r2SCAN meta-GGA predicts that TiReCo4 (space group F-43m) (remark: doubtful) has a spin polarization around the Fermi energy of -29.58 %.
DFT (PBEsol) predicts that Ti2MnAu9 (space group P4/mmm) has a spin polarization around the Fermi energy of 12.79 % and a largest local magnetic moment (spin contribution) of 4.245 μ_B.
r2SCAN meta-GGA predicts that La2Ni3MnSi4 (space group P-4m2) (on the lattice of La2Ni3MnGe4) (remark: doubtful) has a spin polarization around the Fermi energy of 1.55 %.
AM05 predicts that CrMg6 (space group Fm-3m) (remark: not the ground state; doubtful) has a spin polarization around the Fermi energy of -40.96 %.
r2SCAN meta-GGA predicts that MnCr6Al6 (space group Immm) (on the lattice of MnCr6Ga6) (remark: doubtful) has a spin polarization around the Fermi energy of 7.77 %.
DFT (PBEsol) predicts that Fe9Ge (space group C2/m) (+2.4% uniaxial strain along [001], other dimensions held) has a spin polarization around the Fermi energy of -7.53 %, a largest local magnetic moment (spin contribution) of 2.439 μ_B, an elastic strain energy of 6.936 meV per atom and a σ (uniaxial, tension positive) of 7.778 GPa.
DFT-LDA gives KReF6 (space group Fm-3m) a spin polarization around the Fermi energy of 100 % and a largest local magnetic moment (spin contribution) of 1.480 μ_B.
DFT-LDA predicts that MoSn2S2Se4 (space group C2/m) (remark: doubtful) has a spin polarization around the Fermi energy of 35.37 %.
DFT-LDA predicts that copper thiochromite (space group P2/m) (remark: doubtful: differences from other cells or methods may come from unequal k-meshes, smearings or other settings) has a spin polarization around the Fermi energy of 83.48 %.
DFT (PBEsol) predicts that Fe2CoGe (space group F-43m) (+2% uniaxial strain along [001], other dimensions held) (remark: doubtful) has a spin polarization around the Fermi energy of 10.45 %.
r2SCAN+rVV10 gives iron(III) iodide (space group P63/mcm) (on the lattice of RuI3) a spin polarization around the Fermi energy of -0.42 % and a largest local magnetic moment (spin contribution) of 3.684 μ_B.
DFT (PBEsol) gives cerium fluorosulfide (space group P63/mmc) a spin polarization around the Fermi energy of 96.39 % and a largest local magnetic moment (spin contribution) of 0.872 μ_B.
DFT (PBEsol) predicts that Sr3MnN3 (space group P63/m) (+1% biaxial strain in the (0001) plane, other dimensions held) (remark: doubtful) has a spin polarization around the Fermi energy of 54.82 %.
r2SCAN meta-GGA gives La2CrCu3P4 (space group P-4m2) (on the lattice of La2CrIr3P4) a spin polarization around the Fermi energy of -8.70 % and a largest local magnetic moment (spin contribution) of 3.820 μ_B.
r2SCAN meta-GGA predicts that La2Fe2O3S2 (space group I4/mmm) (+1.2% uniaxial strain along [110]) has a spin polarization around the Fermi energy of -99.82 %, a largest local magnetic moment (spin contribution) of 3.547 μ_B, an elastic strain energy of 1.116 meV per atom and a σ (uniaxial, tension positive) of 1.957 GPa. Experimentally, unstrained La2Fe2O3S2 (anti-Sr2MnO2Mn2Sb2 type, tetragonal, I4/mmm) has an ordered moment of 3.3 μB (for Fe, 1.8 K, neutron powder diffraction).
DFT (PBEsol) predicts that SrEuPd4Sn4 (space group P4mm) has a spin polarization around the Fermi energy of 51.50 % and a largest local magnetic moment (spin contribution) of 6.525 μ_B.
rVV10 gives V5CrFe4 (space group P4/mmm) (remark: doubtful) a spin polarization around the Fermi energy of 56.52 %, a Hill shear modulus of 76.44 GPa, a Hill-averaged Young's modulus of 205.0 GPa, a C11 of 321.1 GPa, a C12 of 159.6 GPa and a C13 of 167.0 GPa.
DFT (PBEsol) predicts that Ba2IrCuO6 (space group I4/m) (+1% biaxial strain in the (100) plane) has a spin polarization around the Fermi energy of 45.99 % and an average in-plane stress (tensile positive) of 1.838 GPa.
r2SCAN meta-GGA predicts that TiHf2VO8 (space group C222) has a spin polarization around the Fermi energy of 98.55 % and a largest local magnetic moment (spin contribution) of 0.875 μ_B.
r2SCAN meta-GGA gives Zr2TaMn3 (space group P4/mmm) (+1.6% uniaxial strain along [001]) (remark: doubtful) a spin polarization around the Fermi energy of -34.80 %.
DFT (PBEsol) gives Mn3FeNi12 (space group Im-3m) a spin polarization around the Fermi energy of 0.48 %.
DFT (PBEsol) predicts that VCd3 (space group Pm-3m) (-1.5% uniaxial strain along [110]) (remark: not the ground state) has a spin polarization around the Fermi energy of 28.35 %.
r2SCAN-L gives Nb2WVS8 (space group Pmm2) (remark: doubtful) a spin polarization around the Fermi energy of -27.36 %.
r2SCAN+D3(BJ) gives Cu2CrCl6 (space group R3) (remark: doubtful) a spin polarization around the Fermi energy of -73.98 %.
DFT-LDA gives Mn6CN2 (space group P-31m) (at 15 GPa) a spin polarization around the Fermi energy of 10.70 %.
r2SCAN meta-GGA gives TaCrPt6 (space group P-6m2) a spin polarization around the Fermi energy of 42.20 %, a Hill shear modulus of 87.12 GPa, a Hill-averaged Young's modulus of 235.0 GPa, a C11 of 403.9 GPa, a C12 of 193.7 GPa and a C13 of 185.0 GPa.
GAM predicts that RuNi6Pd2 (space group Immm) has a spin polarization around the Fermi energy of -68.87 %.
DFT (PBEsol) predicts that Ba2RuPbS6 (space group P4/mmm) (at 3 GPa) (remark: doubtful) has a spin polarization around the Fermi energy of -42.32 %.
GW (G₀W₀@PBE) predicts that Fe (space group Fm-3m) (+1% uniaxial strain along [111]) has a spin polarization around the Fermi energy of -6.61 %.
r2SCAN meta-GGA gives UCuSb (space group P63/mmc) a spin polarization around the Fermi energy of 38.79 % and a largest local magnetic moment (spin contribution) of 2.528 μ_B.
r2SCAN meta-GGA gives UCo2Ni2Sn (space group Imm2) (+3.6% biaxial strain in the (100) plane, other dimensions held) (remark: doubtful) a spin polarization around the Fermi energy of -61.02 % and a largest local magnetic moment (spin contribution) of 2.083 μ_B.
OFR2 gives CaLa2RhO6 (space group R-3) (-2.25% biaxial strain in the (0001) plane) a spin polarization around the Fermi energy of -92.08 % and a largest local magnetic moment (spin contribution) of 0.606 μ_B.